First-principles data

antifluorite Ca2Ge by DFT (r2SCAN) -> optical dielectric constant calculated with r2SCAN 9.80
V3LaO9 [P21/m] by HSE06+D3 -> theoretical band-gap energy 4.3 eV
MnScSi [P-62m] by DFT (r2SCAN) -> volume 16 Å3/atom
ZnMg2Te3 [Cc] by r2SCAN+rVV10 -> Debye average elastic wave velocity (vm) 2.13 km/s, maximum sound velocity over all directions 4.08 km/s, minimum sound velocity over all directions 1.49 km/s, polycrystalline acoustic impedance 16.7 MRayl, Cahill's glass limit of the phonon thermal conductivity at room temperature 0.41 W m⁻¹ K⁻¹
Hg2KCl5 [P21/m] by DFT (r2SCAN) -> optical permittivity ε_opt 3.40
Al2TeSe4 [I4/m] by phonons at Γ and the response to a field (r2SCAN) -> total (electronic + ionic) dielectric constant passed to AMSET 16.6, effective polar optical phonon energy 28 meV
ordered Sr0.5Ca0.5P [P-62m] by derived from AMSET without the carriers' screening of phonons (r2SCAN's bands fitted to HSE06's, with spin-orbit coupling), and from the phonons' Boltzmann equation (r2SCAN) -> peak n-type ZT at 900 K with the lattice thermal conductivity scaled from 300 K 0.696
Ru2MgP [Cmcm], (021)-oriented surface by DFT (r2SCAN) -> specific surface energy 1.8 J m-2
ZrTi2Ga4 [I4/mmm], (101) surface by DFT (r2SCAN) -> vacuum work function 4.5 eV
ZrNI [R-3m] by hybrid DFT (HSE06) -> theoretical Eg^dir 2.72 eV
PdZrSb [Pnma] by G0W0 from r2SCAN -> G0W0 quasiparticle lifetime of electrons 2 eV above the Fermi level 4.9 fs, electron λ_inel (2 eV, G₀W₀) 1.0 nm, electron λ_inel (5 eV, G₀W₀) 0.6 nm, G0W0 hole lifetime at 2 eV 8.0 fs, G0W0 hole inelastic mean free path at 2 eV 2.4 nm
CdIrY4 [F-43m], (111)-oriented surface by DFT (r2SCAN) -> specific surface energy 1.1 J m-2
Mg4VO5 [R-3m] by r2SCAN+U -> site magnetic moment (max.) 2.17 μ_B, μ0M 0.00 T, lowest energy among non-FM spin configurations, referenced to FM -284 meV per magnetic atom
GaZnPS [R3m] by hybrid DFT (HSE06) -> net magnetization 0.0 Bohr magnetons per atom
Sc7Ge2Te2 [Imm2] by DFT (r2SCAN) -> mass per unit volume 4.81 g/cm³, energy relative to the most stable decomposition products 41 meV per atom, cohesive energy (E_coh) 4.59 eV atom⁻¹, density of states at the Fermi level 0.57 per eV per atom
YMgCo2Ni2 [Imm2], (100) surface by DFT (r2SCAN) -> specific surface energy 1.7 J m-2
TaCu2RbTe4 [Ama2] by DD-r2SCANH with spin-orbit coupling -> theoretical band-gap energy 2.0 eV
K3BrCl2 [P-3m1] by optB86b-vdW -> theoretical band-gap energy 4.6 eV
FeZnGe2O6 [C2/c] by r2SCAN+U -> shear modulus 51 GPa, tensile modulus 132 GPa
Sc2LaS4 [Cmcm] by DFT (r2SCAN) -> intrinsic (phonon-limited) resistivity along the easy transport direction at room temperature 41.39 uOhm cm
As3Te2 [R-3m] by r2SCAN+rVV10 -> E_form 0.1 eV atom⁻¹
luzonite-type In3GaAs4 [P-43m] by r2SCAN+rVV10 -> theoretical band-gap energy 0.3 eV [experiment: In0.75Ga0.25As (alloy, F-43m): band gap 0.57 eV (12 K, band-to-band photoluminescence peak)]
Mg2InSbO6 [R3] by hybrid DFT (HSE06) -> E_form -2.1 eV atom⁻¹
Mg10BaLi2 [Fmmm] by linear response in r2SCAN -> λe-ph 0.39
Zn3Te2Se [Cc] by AMSET without the carriers' screening of phonons (r2SCAN's bands fitted to HSE06's, with spin-orbit coupling) -> μh (AMSET, 600 K) 28 cm²/(V s), AMSET-calculated p-type power factor maximized over carrier concentration at 600 K 13.0 μW/(cm K²), p-type Seebeck coefficient S (10¹⁹ cm⁻³, 600 K, AMSET) 377 μV/K, dimensionless figure of merit at 600 K, optimized over hole concentration, for an assumed phonon thermal conductivity 0.53, AMSET hole mobility along the second-best axis at 600 K 26 cm²/(V s), polar optical phonon scattering rate of holes in the pure crystal at 600 K 101.6 per ps
TlCd3Sr4 [I4/mmm] by DFT (r2SCAN) -> mass per unit volume 5.61 g/cm³, energy relative to the most stable decomposition products -2 meV per atom, cohesive energy (E_coh) 1.95 eV atom⁻¹, density of states at the Fermi level 0.59 per eV per atom
Sr6ScAlB6O18 [R-3] by DFT (r2SCAN) -> net magnetization 0.0 Bohr magnetons per atom
ZnCd2Hg2Se5 [I-4m2] by HSE06 with spin-orbit coupling -> signed inversion gap at the HSE06 level (positive if normal, negative if inverted) 0.75 eV, HSE06 band gap including spin–orbit coupling 0.66 eV, topologically nontrivial band gap calculated with HSE06 0.00 eV
In2GeS [I-42d] by AMSET without the carriers' screening of phonons (r2SCAN's bands fitted to HSE06's, with spin-orbit coupling) -> μn at 600 K from AMSET 944 cm²/(V s), AMSET thermopower at n = 10¹⁹ cm⁻³ and T = 600 K -90 μV/K, AMSET electron mobility along the second-best axis at 600 K 891 cm²/(V s), 1/τ_POP (electrons, pure crystal, 600 K) 24.1 per ps, polar optical phonon (POP) fraction of intrinsic electron scattering at 600 K 95 %, electrical conductivity at an electron concentration of 10¹⁹ cm⁻³ and 600 K (AMSET) 790 S/cm
AlGeO3 [P-31m], temperature: 300, grain: 20, mass of: Al, mass: 69.7 by Boltzmann equation in r2SCAN, with Al's mass set to 69.7 -> κl,avg (T = 300 K, grain size 20 nm, BTE/r2SCAN, mass of one species altered) 6.47 W m⁻¹ K⁻¹
Y8C3N [R-3m] by DFT (r2SCAN) -> mass per unit volume 4.67 g/cm³, energy relative to the most stable decomposition products 12 meV per atom, cohesive energy (E_coh) 5.68 eV atom⁻¹, density of states at the Fermi level 0.49 per eV per atom
Na2SeO4 [P21/c] by G0W0 from r2SCAN -> theoretical difference between the direct and fundamental G0W0 band gaps without excitonic effects 0.10 eV